Computed values

Ti3Hf3CN2 (space group P31m); HSE06; calculated band-gap energy 0.00 eV
HgCu2SiSeS2Te (space group Cm), uniaxially strained by +3% along [001]; revM11; calculated band-gap energy 5.74 eV
NbMoRuCo (space group F-43m), +2.4% uniaxial strain along [111], other dimensions held; AM05; calculated band-gap energy 0.00 eV
SnTiO4 (space group I-4m2); GW (G₀W₀@r²SCAN); calculated band-gap energy 4.16 eV
CoRu2Mo (space group Pmm2); HSE06; calculated band-gap energy 0.00 eV
As8S9 (space group R-3m); HSE06+D3(BJ); calculated band-gap energy 0.44 eV
CrAsSe (space group Pca2_1), moments alternating up-down-up-down; M06-SX; calculated band-gap energy 1.97 eV
low-temperature orthorhombic NiLa2O4; PBEsol+DMFT; calculated band-gap energy 0.59 eV [measured: band gap 4.0 eV (charge-transfer gap from optical and X-ray absorption spectra)]
PbCaBa (space group P4/nmm); HSE06; calculated band-gap energy 0.61 eV
stannic oxide (space group Pbca); PBEsol; calculated band-gap energy 1.16 eV [measured: SnO2 (tetragonal, P42/mnm): band gap 3.6 eV]
Co6Sn5Al (space group Cmmm), +1.2% biaxial strain in the (010) plane; r2SCAN; calculated band-gap energy 0.00 eV
CdBe4Te5 (space group P3m1); DD-PBE0; calculated band-gap energy 1.69 eV
InCoFe (space group I4mm); AM05; calculated band-gap energy 0.00 eV
C4H5N3Se (space group P-1), fixed C4H5N3S cell; HSE03+SOC; calculated band-gap energy 4.18 eV
Sc2Te (space group P-3m1); vdW-DF3-opt1; calculated band-gap energy 0.00 eV
niobium(V) oxide (space group Pmma), -2% (001) biaxial strain; HSE06; calculated band-gap energy 2.82 eV [measured: unstrained Nb2O5 (amorphous): band gap 3.4 eV]
TiSn3Te8 (space group C2/m); r²SCAN+rVV10; calculated band-gap energy 0.00 eV
SnCo (space group P2_1/c), fixed IrSn cell; HSE06; calculated band-gap energy 0.00 eV [measured: unstrained SnCo (P6/mmm): band gap 0 eV (metallic, no gap)]
silver bismuth disulfide (space group P4mm); r2SCAN; calculated band-gap energy 0.25 eV [measured: AgBiS2 (phase not stated): optical gap 0.9 eV (reflectivity)]
AlTi2C MAX phase (space group P6_3/mmc), +3% (10-10) biaxial strain; optPBE-vdW; calculated band-gap energy 0.00 eV [measured: unstrained AlTi2C (MAX phase, P63/mmc): band gap 0 eV (a metal, no gap)]
Ga4TeS3 (space group Pm), +2.25% shear strain between [100] and [010]; LC-ωPBE; calculated band-gap energy 6.61 eV
C18H10Cl2 (space group P-1), at 1 GPa; HISS; calculated band-gap energy 1.84 eV
C10H16N2O3Se4 (space group C2/c); DD-r²SCANH; calculated band-gap energy 4.59 eV
PtZr2S6 (space group P-31m), +1% (0001) biaxial strain; M06-2X; calculated band-gap energy 4.32 eV